First-principles data

| Formula | Symmetry | Functional | Result | experimental value |
|---|---|---|---|---|
| ordered Hg0.5Zn0.5Se0.5Te0.5 | #160 | Stillinger-Weber (force field) | elastic stiffness constant C44 20.18 GPa; Voigt-Reuss-Hill Poisson ratio ν_VRH 0.328; polycrystalline P-wave velocity 3.413 km s⁻¹; transverse sound velocity vt of the polycrystalline aggregate 1.726 km s⁻¹; elastic Debye temperature θD 189.2 K | - |
| beta-Ge3N4 | #176 | r2SCAN | elastic stiffness constant C44 72.52 GPa | - |
| HfN3Zr2 | #164 | PET-OMAD-S (machine-learned potential) | elastic stiffness constant C44 187.0 GPa; Voigt-Reuss-Hill Poisson ratio ν_VRH 0.262; polycrystalline P-wave velocity 6.779 km s⁻¹; transverse sound velocity vt of the polycrystalline aggregate 3.850 km s⁻¹; elastic Debye temperature θD 562.2 K | - |
| MgZnO2 | P3m1 | SevenNet-0 (machine-learned potential) | elastic stiffness constant C44 43.09 GPa; Voigt-Reuss-Hill Poisson ratio ν_VRH 0.341; polycrystalline P-wave velocity 6.667 km s⁻¹; transverse sound velocity vt of the polycrystalline aggregate 3.275 km s⁻¹; elastic Debye temperature θD 474.2 K | - |
| BrCl2Li3 | #139 | PBEsol+D3(BJ) | elastic stiffness constant C44 24.88 GPa; Voigt-Reuss-Hill Poisson ratio ν_VRH 0.217; polycrystalline P-wave velocity 4.979 km s⁻¹; transverse sound velocity vt of the polycrystalline aggregate 2.992 km s⁻¹; elastic Debye temperature θD 386.1 K | - |
| ordered Hf0.5Zr0.5Ge0.5Si0.5O4 | #82 | PBE | elastic stiffness constant C44 69.09 GPa; largest normal-mode wavenumber at the simulation cell's Brillouin-zone center 815.5 1/cm; energy of mixing ΔE_mix (reference states: Hf2GeSiO8 and Zr2GeSiO8, both in space group I-4) 0.335 meV/atom; Voigt-Reuss-Hill Poisson ratio ν_VRH 0.318; polycrystalline P-wave velocity 7.091 km s⁻¹; transverse sound velocity vt of the polycrystalline aggregate 3.665 km s⁻¹ | - |
| HfN2W | #187 | PET-OMAD-S (machine-learned potential) | elastic stiffness constant C44 160.4 GPa; Voigt-Reuss-Hill Poisson ratio ν_VRH 0.235; polycrystalline P-wave velocity 6.000 km s⁻¹; transverse sound velocity vt of the polycrystalline aggregate 3.530 km s⁻¹; elastic Debye temperature θD 527.4 K | - |
| NbN | I41md | SevenNet-0 (machine-learned potential) | elastic stiffness constant C44 128.6 GPa; Voigt-Reuss-Hill Poisson ratio ν_VRH 0.298; polycrystalline P-wave velocity 7.913 km s⁻¹; transverse sound velocity vt of the polycrystalline aggregate 4.242 km s⁻¹; elastic Debye temperature θD 632.7 K | NbN (hexagonal epsilon-NbN, P63/mmc): Poisson's ratio = 0.272 (ceramic, 300 K, ultrasonic interferometry), longitudinal speed of sound = 8.77 km/s (ceramic, 300 K, ultrasonic interferometry), transverse speed of sound = 4.91 km/s (ceramic, 300 K, ultrasonic interferometry); NbN (phase not stated): Debye temperature = 309 K |
| Tl3Br2I | P-6m2 | PET-MAD-S 1.6 (machine-learned potential) | elastic stiffness constant C44 10.68 GPa; Voigt-Reuss-Hill Poisson ratio ν_VRH 0.351; polycrystalline P-wave velocity 1.991 km s⁻¹; transverse sound velocity vt of the polycrystalline aggregate 0.955 km s⁻¹; elastic Debye temperature θD 94.06 K | - |
| VMn7C2 | P4/mmm | MACE-MPA-0 (machine-learned potential) | elastic stiffness constant C44 66.30 GPa; largest normal-mode wavenumber at the simulation cell's Brillouin-zone center 654.3 1/cm | - |
| ordered NiS0.5Se0.5 | #187 | PET-OMat-S (machine-learned potential) | elastic stiffness constant C44 7.70 GPa | - |
| ordered Ta0.5Nb0.5C | #187 | MACE-MPA-0 (machine-learned potential) | elastic stiffness constant C44 39.79 GPa | - |